Calculated properties

[r2SCAN] Li3AgCr2O8 (space group C2/m): atomic volume = 12 Å^3/atom
[r2SCAN] CoGa₃ (space group P4₂/mnm): atomic volume = 15 Å^3/atom; vs measured: volume = 15.64 Å³/atom (diffraction)
[r2SCAN+rVV10] antiperovskite Ca₃GeN: atomic volume = 22 Å^3/atom; vs measured: volume = 21.53 Å³/atom (diffraction)
[r2SCAN+rVV10] RaSn(BO₃)₂ (space group R3̄): atomic volume = 13 Å^3/atom